Calculated properties

Within PBEsol, ZnSiN₂ (R3m, rhombohedral) is found to have a ρ of 4.818 g/cm3, an average nearest-neighbour interatomic distance of 1.781 angstrom, a lattice parameter a of 3.061 angstrom, a lattice parameter c of 15.47 angstrom and a mean bond length between the Si site and its 4 nearest neighbours of 1.824 angstrom.
Within PBE, Pd is found to have a V/N of 15.4 Å3/atom. In experiments on it, the volume is 14.75 Å³/atom (diffraction).
TaTiAl₁₀ (P312, trigonal) was studied in PBEsol, where its V/N equals 16.0 Å3/atom.
Ag₂Bi₂Se₃S (Imm2, orthorhombic) (same cell size and shape as Na₂Bi₂Se₃S) was studied in LDA, where its average nearest-neighbour interatomic distance equals 2.810 angstrom and its mean bond length between the Ag site and its 6 nearest neighbours equals 2.901 angstrom.
Within PBEsol0, wurtzite HgS is found to have a theoretical band gap of 0.90 eV. When HgS (α (cinnabar, hexagonal), P3121) is measured, the band gap is 2.0 eV.
Within r2SCAN, Hf2Zr2GeO10 (R-3m) (remark: doubtful: it includes the strain energy of another functional's geometry) is found to have a ΔHf of -3.15 eV atom⁻¹.
HfB₂ (P6/mmm, hexagonal) (same cell size and shape as TaB₂) was studied in MACE-MPA-0 (machine-learned potential), where its lowest zone-center optical phonon frequency (negative if imaginary) equals 442.4 cm^-1.
CaTiO₃ (P4mm, tetragonal) was studied in optB86b-vdW, where its theoretical band gap equals 2.31 eV. Experimentally, CaTiO3 (orthorhombic, Pnma) has a band gap of 3.6 eV.